{"formula": "tetragonal Mg-Ti-Au compound Mg2TiAu3", "sg": "P4/mmm, No. 123", "xc": "r²SCAN", "volume [Å³/atom]": 17.3}
{"formula": "CaLaCo4As4", "sg": "P4/mmm", "case": "(101) surface, 3.7 Å film", "xc": "GGA-PBEsol", "magnetic moment [μB/atom]": 0.25}
{"formula": "tetragonal silver indium gallium telluride (Ag2InGaTe4)", "sg": "I-42m, No. 121", "experimental value": "AgGa0.5In0.5Te2 (alloy, I-42d): band gap 1.16 eV (film, 295 K, optical absorption edge)", "xc": "HSE", "calculated smallest direct gap [eV]": 0.615, "hole mass (harmonic mean over directions) [m_e]": 0.175}
{"formula": "RbLiCdS2", "sg": "C2/m", "case": "(010) surface, 6.3 Å film", "xc": "r²SCAN", "electron affinity [eV]": 2.95}
{"formula": "tetragonal YLiB4H16", "sg": "P-42m, No. 111", "case": "neutral H interstitial, supercell size: 44 atoms, reference: pure elements", "xc": "r²SCAN+rVV10", "remark": "doubtful: it includes the strain energy of another functional's geometry", "formation energy [eV]": 2.33}
{"formula": "monoclinic Cd2MgSTe2 (010) surface", "sg": "Cm, No. 8", "case": "8.8-Å-thick slab", "xc": "HISS+SOC", "calculated band gap [eV]": 2.94}
{"formula": "tetragonal rubidium scandium oxide (RbScO2)", "sg": "I-42d, No. 122", "case": "(110) surface plane, 6.3-Å-thick slab", "xc": "r²SCAN+D3(BJ)", "calculated band gap [eV]": 3.14}
{"formula": "bcc tantalum", "xc": "r²SCAN", "density of states within about 0.4 eV of the Fermi level [states/eV per atom]": 1.260}